Calculated properties

Sr2CN2H2 (space group No. 164) | PET-MAD-S 1.6 (machine-learned potential) (remark: without LO-TO splitting) | top zone-centre optical mode 2074 cm-1
M'-lutetium tantalate (space group No. 13) | MACE-MPA-0 (machine-learned potential) | volume 12.6 Å^3/atom; vs measured: volume 11.92 Å³/atom (diffraction)
TaMoNiGa5 (space group No. 25) | DFT (LDA) | density of states within about 0.2 eV of the Fermi energy 0.461 states/eV per atom
scheelite-type BaMoO4 (space group I41/a), +3% uniaxial strain along [100], other dimensions held | DFT-PBEsol | hole conductivity effective mass (directional harmonic mean) 3.137 m₀ | energy difference ΔE with respect to the unstrained lattice 3.686 meV/atom | uniaxial stress (tension positive) 2.714 GPa
V3HgN2 (space group P63/mmc) | hybrid DFT (HSE06) (remark: doubtful: it includes the strain energy of another functional's geometry) | formation energy from the elements -0.74 eV per atom
CaYPTe (space group R3m) | DFT-PBEsol | G_H 39.64 GPa | modulus of elasticity (Hill average) 97.38 GPa | single-crystal elastic constant C11 113.3 GPa | single-crystal elastic constant C12 30.01 GPa | single-crystal elastic constant C13 37.97 GPa
aluminium arsenate (space group No. 5) | DFT-PBEsol | volume 15.2 Å^3/atom; vs measured: AlAsO4 (P3121): volume 13.68 Å³/atom (diffraction)
RbAgRuCl6 (space group No. 149) | DFT (r2SCAN) | formation energy from the elements -1.04 eV per atom
CdHfN2 (space group No. 156) | B3PW91 | volume 13.6 Å^3/atom
Pd4NiCuSn2 (space group No. 47), +3% shear strain between [010] and [001] | optB88-vdW | density of states within about 0.2 eV of the Fermi energy 0.417 states/eV per atom
Nb4Fe2NiPtSn4 (space group No. 82) | hybrid DFT (HSE06) | formation energy from the elements -0.18 eV per atom
Mg4TiSnO8 (space group No. 2), -1.5% biaxial strain in the (001) plane, other dimensions held | DFT (r2SCAN) | energy difference ΔE with respect to the unstrained lattice 6.583 meV/atom | mean in-plane stress σ_∥ (positive = tensile) -5.563 GPa
In5PSb4 (space group I-4), at 3 GPa | PET-OMAD-S (machine-learned potential) | single-crystal elastic constant C44 28.27 GPa | Hill-averaged Poisson ratio 0.345 | speed of sound (longitudinal, polycrystalline) 3.817 km s⁻¹ | polycrystalline shear wave velocity 1.855 km s⁻¹ | θ_D^el 198.4 K
Pd7Au2 (space group No. 162) | DFT (LDA) | density of states within about 0.2 eV of the Fermi energy 1.553 states/eV per atom
hafnium germanate (space group No. 65), -2.4% biaxial strain in the (100) plane | DFT-PBEsol | lowest photon energy hν with α ≥ 10 μm⁻¹ 4.962 eV | R(589 nm) 14.30 % | real refractive index (589 nm) 2.216 | extinction coefficient at 589 nm 0.005 | real refractive index (193 nm) 2.720 | extinction coefficient at 193 nm 1.100
Ga4TeSe3 (space group No. 186), +1.5% uniaxial strain along [1-100] | rev-vdW-DF2 (remark: doubtful: the gap is so narrow that the bands may be inverted) | effective mass of electrons 0.06 m₀
ScAgHfS4 (space group Imma), on the lattice of ScAgHfSe4 | DFT-PBEsol | effective mass of electrons 0.37 m₀
K2SnSeTe (space group No. 11), +0.75% uniaxial strain along [010] | DFT-PBEsol | energy difference ΔE with respect to the unstrained lattice 0.202 meV/atom | uniaxial stress (tension positive) 0.249 GPa
Ca5MnSe6 (space group No. 12) | EV93 | largest local spin magnetic moment μ_spin 4.422 μB
Tl2BiO5 (space group C2/c), -1.5% uniaxial strain along [100] | DFT-PBEsol | density of states within about 0.4 eV of the Fermi energy 0.209 states/eV per atom | energy difference ΔE with respect to the unstrained lattice 0.561 meV/atom | uniaxial stress (tension positive) -0.649 GPa
UPdGe (space group No. 189) | DFT (r2SCAN) | formation energy from the elements -0.52 eV per atom
Ni2Ag2In5Bi (space group No. 156) | r2SCAN+rVV10 | volume 20.8 Å^3/atom
La5Ag4Cd (space group No. 123) | v2-sregTM | density of states within about 0.2 eV of the Fermi energy 1.208 states/eV per atom
LaLu5IrSe2 (space group No. 38), on the lattice of LaLu5IrTe2 | hybrid DFT (HSE06) | calculated bandgap energy 0.00 eV
ZrS (space group P63mc) | GFN1-xTB (tight binding) | θ_D^el 290.7 K
MnNiSn (space group No. 63) | vdW-DF | net magnetization 1.16 μB/atom
LuSbO4 (space group No. 14) | hybrid DFT (HSE06) | formation energy from the elements -2.44 eV per atom
LiGa2PSe2 (space group I-4m2) | hybrid DFT (HSE06) | calculated bandgap energy 2.36 eV
SnAsSe (space group Pnna) | hybrid DFT (HSE06) | calculated minimum direct band gap 2.088 eV
Be2Ge2P3Sb (space group No. 5) | DFT-PBEsol | formation energy from the elements -0.15 eV per atom
CaAl2As2 (space group No. 166), +1.8% shear strain between [1-100] and [11-20] | hybrid DFT (HSE06) | calculated bandgap energy 0.70 eV
Lu2ScAlO6 (space group No. 12) | hybrid DFT (HSE06) | calculated minimum direct band gap 5.556 eV | hole conductivity effective mass (directional harmonic mean) 1.174 m₀